Computed values

compound	space group	system	expt.	theory	remark	result
BaS	P63/mmc	+4.5% shear strain between [0001] and [11-20]	unstrained BaS (rock salt, Fm-3m): band gap = 3.78 eV (indirect)	r2SCAN	-	theoretical band gap E_g 2.30 eV
CuMn2InS4	I-42m	-	-	SevenNet-0 (machine-learned potential)	-	Hill shear modulus 14.85 GPa; VRH Young's modulus 40.89 GPa; Poisson's ratio (Voigt–Reuss–Hill average) 0.377; polycrystalline longitudinal sound velocity 4.356 km/s; transverse elastic wave velocity in the polycrystal 1.934 km/s; Debye temperature derived from elastic moduli 232.7 K
Hf2Pt3	Cmcm	-	-	PET-MAD-S 1.6 (machine-learned potential)	-	V/N 17.6 Å³ per atom
PrAgAl3	I4mm	under biaxial strain of +1.5% in the (100) plane, other dimensions fixed	-	HSE06	-	DOS within ~0.2 eV of E_F 0.225 states/eV per atom; spin polarisation near the Fermi level -3.07 %; largest local spin magnetic moment μ_spin 2.039 μB; total energy per atom referenced to zero strain 4.363 meV atom⁻¹; mean in-plane normal stress in the tension-positive convention 2.667 GPa
Hg3ZnS2Te2	P3m1	-	-	PBEsol	doubtful	cell length c 14.13 Å
Ca2CoI6	P-31m	at 1 GPa	-	HSE06	doubtful: the run may have ended in a false, metastable or unconverged electronic or spin state	theoretical band gap E_g 1.45 eV
Co4Ru5	I4/mmm	+1% uniaxial strain along [110]	-	PBEsol	-	V/N 12.0 Å³ per atom
Mg6Te5Se	C2/m	-1.2% uniaxial strain along [010]	-	SevenNet-l3i5 (machine-learned potential)	-	V/N 25.5 Å³ per atom
C6H10Cl4N4Pd	P-1	using the C6H10Cl4N4Ni cell parameters	-	HSE06+D3	-	theoretical band gap E_g 3.55 eV
Y2Pt4ZnAl3	P-4m2	-	-	r2SCAN	-	enthalpy of formation -1.14 eV/atom
YAgSe2	R-3m	-	-	PBEsol	without LO-TO splitting	highest Γ-point phonon frequency 177 cm^-1
WIr2Co	I4/mmm	up-up-down-down antiferromagnetic order	-	r2SCAN	doubtful	total energy relative to the calculation initialised with parallel magnetic moments 71.22 meV per Co atom
Cd2HgSSe2	Cmc21	-	-	HSE06	-	electron band mass 0.10 m₀
InGaAl5As7	R3m	-	-	mTASK	-	hole conductivity effective mass (directional harmonic mean) 0.330 m₀
Sc2TiZnN	P4/mmm	-	-	HSE06	doubtful: it includes the strain energy of another functional's geometry	enthalpy of formation -1.00 eV/atom
Ba4Mg3Al	P4/mmm	-	-	HSE06	-	V/N 40.4 Å³ per atom
C9H8BrNO2	P-1	P = 6 GPa	C9H8BrNO2 (P-1) at ambient pressure: volume = 11.08 Å³/atom (296 K, diffraction)	rVV10	-	V/N 8.3 Å³ per atom
Mg12Ag2AlGa	Cmmm	-	-	PBEsol	-	maximum distance from Al to its first-shell neighbors 3.211 Å
AgNi2AsO6	R3	spin polarisation off	-	r2SCAN	-	V/N 10.1 Å³ per atom
Ti4MoPt3	P4/mmm	-	-	TM	doubtful: it includes the strain energy of another functional's geometry	enthalpy of formation -0.67 eV/atom
Pb4Fe3O8Cl	P4/mmm	P = 3 GPa	Pb4Fe3O8Cl (P4mm) at ambient pressure: volume = 14.70 Å³/atom (diffraction)	BEEF-vdW	-	V/N 14.6 Å³ per atom
Ti2Fe3Al	P4/mmm	+1% uniaxial deformation along [001]	-	HSE06	-	theoretical band gap E_g 0.00 eV
Ca3CdS4	Pmmm	-	-	evGW0@r2SCAN	-	theoretical direct gap E_g,dir 3.875 eV; median optical excitation energy 7.682 eV
cubic double perovskite strontium aluminum tantalate	-	-	-	RS-DDH	-	theoretical direct gap E_g,dir 5.774 eV
kesterite copper zinc silicon sulfide	-	-	-	HSE06	-	compression modulus 79 GPa
Li2PbSnS2Se2	P2	-	-	HSE06	-	theoretical direct gap E_g,dir 2.812 eV
C4H8N2O2Se	P-1	(010) in-plane biaxial strain of +0.5%	-	rVV10	-	V/N 9.7 Å³ per atom
monoclinic zirconia	-	-3% uniaxial deformation along [001]	ZrO2 (P21/c): a = 5.148, b = 5.203, c = 5.316 Å (on the paper's own axes); unstrained ZrO2 (monoclinic, P21/c): density = 5.7 g/cm³ (given as specific gravity)	r2SCAN	-	cell parameter a 5.147 Å; length of lattice vector b 5.282 Å; cell length c 5.172 Å; D_calc 5.887 g/cm^3; avg. NN distance r_NN 2.086 Å; minimum first-shell distance around O 2.056 Å
BaHfAs2O8	P-3m1	using the BaHfV2O8 cell parameters	-	HSE06	-	theoretical direct gap E_g,dir 5.416 eV
SrHgGeSe4	Ama2	-	-	PBEsol	-	hole conductivity effective mass (directional harmonic mean) 0.566 m₀
SrPtSn3	I4mm	using the SrPtGe3 cell parameters	-	PBEsol	-	theoretical band gap E_g 0.00 eV
PtNi2Sn4	R-3m	-	-	mTASK	-	DOS within ~0.2 eV of E_F 0.298 states/eV per atom